{"formula": "zinc-blende aluminium nitride", "xc": "PET-MAD-S 1.6 (machine-learned potential)", "shear modulus (Hill average) [GPa]": 132.4, "Young's modulus (Hill average) [GPa]": 323.0, "elastic constant C11 [GPa]": 292.3, "elastic constant C12 [GPa]": 141.9, "elastic constant C44 [GPa]": 193.4, "Poisson's ratio (Hill average)": 0.220, "experiment": "AlN (P63mc): shear modulus 130 GPa (polycrystal, ultrasonic), Poisson's ratio 0.24 (ceramic, substrate material); AlN (hexagonal, P63mc): Young's modulus 345 GPa"}
{"formula": "barium aluminum tantalate", "sg": "Fm3̄m", "xc": "SevenNet-0 (machine-learned potential)", "shear modulus (Hill average) [GPa]": 80.95, "Young's modulus (Hill average) [GPa]": 206.9, "Poisson's ratio (Hill average)": 0.278, "longitudinal speed of sound in a polycrystal [km/s]": 5.989, "transverse speed of sound in a polycrystal [km/s]": 3.321, "elastic Debye temperature [K]": 467.3}
{"formula": "CdSnF₄", "sg": "R3̄m", "xc": "LDA", "shear modulus (Hill average) [GPa]": 25.83, "Young's modulus (Hill average) [GPa]": 71.51}
{"formula": "GaInAsSb", "sg": "Pmm2", "xc": "PET-MAD-S 1.6 (machine-learned potential)", "shear modulus (Hill average) [GPa]": 28.02, "Young's modulus (Hill average) [GPa]": 71.09}
{"formula": "ordered WS₀.₇₅Te₁.₂₅", "sg": "P3m1", "xc": "rVV10", "shear modulus (Hill average) [GPa]": 33.39, "Young's modulus (Hill average) [GPa]": 81.48, "elastic constant C11 [GPa]": 156.1, "elastic constant C12 [GPa]": 31.14, "elastic constant C13 [GPa]": 14.53, "elastic constant C33 [GPa]": 57.91}
{"formula": "Co₄PtNi₂Al", "sg": "R3̄m", "xc": "EAM (force field)", "shear modulus (Hill average) [GPa]": 51.17, "Young's modulus (Hill average) [GPa]": 140.5, "elastic constant C11 [GPa]": 300.3, "elastic constant C12 [GPa]": 145.5, "elastic constant C13 [GPa]": 112.0, "elastic constant C33 [GPa]": 322.4}
{"formula": "WTiO₄", "sg": "Cmmm", "xc": "PET-MAD-S 1.6 (machine-learned potential)", "shear modulus (Hill average) [GPa]": 89.16, "Young's modulus (Hill average) [GPa]": 238.1, "Poisson's ratio (Hill average)": 0.335, "longitudinal speed of sound in a polycrystal [km/s]": 6.888, "transverse speed of sound in a polycrystal [km/s]": 3.428, "elastic Debye temperature [K]": 518.3}
{"formula": "tantalum monophosphide", "sg": "P6̄m2", "case": "same cell size and shape as MoP", "xc": "PET-OMAD-S (machine-learned potential)", "shear modulus (Hill average) [GPa]": 142.2, "Young's modulus (Hill average) [GPa]": 368.2, "elastic constant C11 [GPa]": 368.2, "elastic constant C12 [GPa]": 200.9, "elastic constant C13 [GPa]": 273.1, "elastic constant C33 [GPa]": 586.0}
{"formula": "IrNi7Si8", "sg": "Cm", "xc": "PET-OMat-S (machine-learned potential)", "shear modulus (Hill average) [GPa]": 69.61, "Young's modulus (Hill average) [GPa]": 183.8, "Poisson's ratio (Hill average)": 0.320, "longitudinal speed of sound in a polycrystal [km/s]": 6.179, "transverse speed of sound in a polycrystal [km/s]": 3.177, "elastic Debye temperature [K]": 457.0}
{"formula": "Mn₆CuAlC₂", "sg": "P4/mmm", "xc": "PET-OMat-S (machine-learned potential)", "shear modulus (Hill average) [GPa]": 75.91, "Young's modulus (Hill average) [GPa]": 190.8, "elastic constant C11 [GPa]": 285.3, "elastic constant C12 [GPa]": 60.24, "elastic constant C13 [GPa]": 59.42, "elastic constant C33 [GPa]": 248.7}
{"formula": "ordered WSe₁.₅Te₀.₅", "sg": "Pmc2₁", "xc": "PET-OMat-S+D3(BJ) (machine-learned potential)", "shear modulus (Hill average) [GPa]": 33.12, "Young's modulus (Hill average) [GPa]": 82.12, "energy relative to the Pmn21 order [meV/atom]": -1.041, "Poisson's ratio (Hill average)": 0.240}
{"formula": "B3 magnesium sulphide", "xc": "PET-OMat-S (machine-learned potential)", "shear modulus (Hill average) [GPa]": 19.60, "Young's modulus (Hill average) [GPa]": 52.58, "elastic constant C11 [GPa]": 70.28, "elastic constant C12 [GPa]": 47.80, "elastic constant C44 [GPa]": 28.43, "Poisson's ratio (Hill average)": 0.342}
{"formula": "ordered In₁.₅Al₀.₅BP₃", "sg": "Cm", "xc": "PET-MAD-S 1.6 (machine-learned potential)", "shear modulus (Hill average) [GPa]": 49.25, "Young's modulus (Hill average) [GPa]": 123.7}
{"formula": "germanium monotelluride", "sg": "P6₃/mmc", "xc": "LAK", "shear modulus (Hill average) [GPa]": 29.00, "Young's modulus (Hill average) [GPa]": 70.69, "Poisson's ratio (Hill average)": 0.219, "longitudinal speed of sound in a polycrystal [km/s]": 3.754, "transverse speed of sound in a polycrystal [km/s]": 2.252, "elastic Debye temperature [K]": 241.2, "experiment": "GeTe (R3m): shear modulus 20 GPa (resonant ultrasound spectroscopy at room temperature), Poisson's ratio 0.27 (resonant ultrasound spectroscopy at room temperature), longitudinal speed of sound 3.3 km/s (polycrystal, resonant ultrasound spectroscopy), Debye temperature 166 K (calorimetric, from liquid-helium-range heat capacity); GeTe (rhombohedral, R3m): Young's modulus 58.5 GPa (ceramic, 300 K, derived from ultrasonic sound velocities), transverse speed of sound 1.959 km/s (ceramic, 300 K, ultrasonic flaw detector)"}
{"formula": "Zn₃Se₂", "sg": "P4mm", "xc": "PET-OMat-S (machine-learned potential)", "shear modulus (Hill average) [GPa]": 4.17, "Young's modulus (Hill average) [GPa]": 10.74, "Poisson's ratio (Hill average)": 0.286, "longitudinal speed of sound in a polycrystal [km/s]": 1.924, "transverse speed of sound in a polycrystal [km/s]": 1.053, "elastic Debye temperature [K]": 111.0}
{"formula": "ScLaBiAlO₆", "sg": "R3", "xc": "SevenNet-l3i5 (machine-learned potential)", "shear modulus (Hill average) [GPa]": 44.89, "Young's modulus (Hill average) [GPa]": 121.4, "elastic constant C11 [GPa]": 227.9, "elastic constant C12 [GPa]": 138.8, "elastic constant C13 [GPa]": 92.80, "elastic constant C33 [GPa]": 164.7}
{"formula": "ordered Sn₀.₂₅Ge₀.₅Si₀.₂₅O₂", "sg": "P2/m", "xc": "rigid-ion Morse (force field)", "shear modulus (Hill average) [GPa]": 133.9, "Young's modulus (Hill average) [GPa]": 344.9, "Poisson's ratio (Hill average)": 0.288, "longitudinal speed of sound in a polycrystal [km/s]": 8.676, "transverse speed of sound in a polycrystal [km/s]": 4.735, "elastic Debye temperature [K]": 736.4}
{"formula": "In₄PN₃", "sg": "P4̄3m", "xc": "MACE-MPA-0+D3(BJ) (machine-learned potential)", "shear modulus (Hill average) [GPa]": 36.29, "Young's modulus (Hill average) [GPa]": 98.44, "elastic constant C11 [GPa]": 142.6, "elastic constant C12 [GPa]": 100.0, "elastic constant C44 [GPa]": 51.88, "Poisson's ratio (Hill average)": 0.356}
{"formula": "Al₃PAs₂", "sg": "I4̄m2", "case": "same cell size and shape as Ga₃PAs₂", "xc": "GFN1-xTB (tight binding)", "shear modulus (Hill average) [GPa]": 26.48, "Young's modulus (Hill average) [GPa]": 65.36, "elastic constant C11 [GPa]": 80.86, "elastic constant C12 [GPa]": 14.42, "elastic constant C13 [GPa]": 27.76, "elastic constant C33 [GPa]": 67.22}
{"formula": "3C-carborundum", "xc": "PBE+D3", "shear modulus (Hill average) [GPa]": 195.0, "Young's modulus (Hill average) [GPa]": 450.9, "energy relative to the wurtzite structure [meV/atom]": -4.77, "Poisson's ratio (Hill average)": 0.156, "Vickers hardness (empirical estimate) [GPa]": 29.45, "experiment": "shear modulus 168 GPa (β, ZnS type), Young's modulus 470 GPa (sphalerite), Poisson's ratio 0.14 (3C (β)), microindentation hardness 25.5 GPa (β)"}
{"formula": "Ga₃P₂As", "sg": "Imm2", "case": "same cell size and shape as In₃P₂As", "xc": "PET-OMat-S+D3(BJ) (machine-learned potential)", "shear modulus (Hill average) [GPa]": 34.15, "Young's modulus (Hill average) [GPa]": 64.88, "Poisson's ratio (Hill average)": -0.050, "longitudinal speed of sound in a polycrystal [km/s]": 4.250, "transverse speed of sound in a polycrystal [km/s]": 3.075, "elastic Debye temperature [K]": 331.7}
{"formula": "NaLi₂CuZrSe₄", "sg": "P4̄2m", "xc": "PET-OMat-S (machine-learned potential)", "shear modulus (Hill average) [GPa]": 7.70, "Young's modulus (Hill average) [GPa]": 20.95, "elastic constant C11 [GPa]": 42.57, "elastic constant C12 [GPa]": 12.80, "elastic constant C13 [GPa]": 14.97, "elastic constant C33 [GPa]": 55.53}
{"formula": "Na2Se", "sg": "P63/mmc", "case": "at 0.5 GPa", "xc": "MACE-MPA-0+D3(BJ) (machine-learned potential)", "shear modulus (Hill average) [GPa]": 15.68, "Young's modulus (Hill average) [GPa]": 40.89, "elastic constant C11 [GPa]": 66.99, "elastic constant C12 [GPa]": 46.54, "elastic constant C13 [GPa]": 18.95, "elastic constant C33 [GPa]": 37.86}
{"formula": "Co", "sg": "Fm-3m", "xc": "CHGNet 0.3.0 (machine-learned potential)", "shear modulus (Hill average) [GPa]": 45.80, "Young's modulus (Hill average) [GPa]": 122.0, "elastic constant C11 [GPa]": 146.2, "elastic constant C12 [GPa]": 108.3, "elastic constant C44 [GPa]": 81.52, "Poisson's ratio (Hill average)": 0.332, "experiment": "Young's modulus 199.7 GPa (β (fcc), 298 K), C11 225 GPa (298 K), C12 160 GPa (298 K), C44 92 GPa (298 K), Poisson's ratio 0.337 (β (fcc), 298 K); Co (P63/mmc): shear modulus 77.47 GPa (averaged experimental value referred to 0 K)"}
{"formula": "La₂PbSnO₆", "sg": "R3̄", "xc": "MACE-MPA-0+D3(BJ) (machine-learned potential)", "shear modulus (Hill average) [GPa]": 36.59, "Young's modulus (Hill average) [GPa]": 95.77, "elastic constant C11 [GPa]": 180.1, "elastic constant C12 [GPa]": 99.55, "elastic constant C13 [GPa]": 39.54, "elastic constant C33 [GPa]": 97.44}
{"formula": "platinum(IV) sulfide", "sg": "P3̄m1", "xc": "PBE+D3(BJ)", "shear modulus (Hill average) [GPa]": 50.37, "Young's modulus (Hill average) [GPa]": 119.5, "elastic constant C11 [GPa]": 230.5, "elastic constant C12 [GPa]": 64.86, "elastic constant C13 [GPa]": 32.99, "elastic constant C33 [GPa]": 42.51}
{"formula": "clausthalite (lead(II) selenide)", "xc": "PBE", "shear modulus (Hill average) [GPa]": 28.47, "Young's modulus (Hill average) [GPa]": 71.08, "elastic constant C11 [GPa]": 117.2, "elastic constant C12 [GPa]": 12.00, "elastic constant C44 [GPa]": 18.40, "Poisson's ratio (Hill average)": 0.248, "experiment": "shear modulus 25.4 GPa, Young's modulus 65.2 GPa (300 K, ultrasonic pulse-echo), C11 124 GPa (300 K), C12 19.3 GPa (300 K), C44 15.91 GPa (298 K), Poisson's ratio 0.29 (rock salt, ultrasonic sound velocity)"}
{"formula": "magnesium gallium oxide", "sg": "R3m", "xc": "MACE-MPA-0 (machine-learned potential)", "shear modulus (Hill average) [GPa]": 74.39, "Young's modulus (Hill average) [GPa]": 193.1, "energy relative to the Imma structure [meV/atom]": 20.78, "Poisson's ratio (Hill average)": 0.298, "longitudinal speed of sound in a polycrystal [km/s]": 7.135, "transverse speed of sound in a polycrystal [km/s]": 3.829}
{"formula": "ordered Ga₀.₇₅Al₀.₂₅P₀.₂₅Sb₀.₇₅", "sg": "Cm", "xc": "PET-MAD-S 1.6 (machine-learned potential)", "shear modulus (Hill average) [GPa]": 32.48, "Young's modulus (Hill average) [GPa]": 81.23, "Poisson's ratio (Hill average)": 0.251, "Vickers hardness (empirical estimate) [GPa]": 4.904, "longitudinal speed of sound in a polycrystal [km/s]": 4.454, "transverse speed of sound in a polycrystal [km/s]": 2.570}
{"formula": "Mo4S3Se2Te3", "sg": "Pm", "xc": "PET-OMAD-S+D3(BJ) (machine-learned potential)", "shear modulus (Hill average) [GPa]": 38.02, "Young's modulus (Hill average) [GPa]": 96.56, "Poisson's ratio (Hill average)": 0.270}
{"formula": "ordered Ge₂.₅Si₀.₅N₄", "sg": "R3̄m", "xc": "PET-OMat-S+D3(BJ) (machine-learned potential)", "shear modulus (Hill average) [GPa]": 186.5, "Young's modulus (Hill average) [GPa]": 439.1, "elastic constant C11 [GPa]": 514.5, "elastic constant C12 [GPa]": 114.5, "elastic constant C13 [GPa]": 54.58, "elastic constant C33 [GPa]": 566.5}
{"formula": "Ga₂CO", "sg": "P6̄m2", "xc": "MACE-MPA-0 (machine-learned potential)", "shear modulus (Hill average) [GPa]": 53.60, "Young's modulus (Hill average) [GPa]": 145.0, "elastic constant C11 [GPa]": 222.5, "elastic constant C12 [GPa]": 143.6, "elastic constant C13 [GPa]": 132.7, "elastic constant C33 [GPa]": 210.1}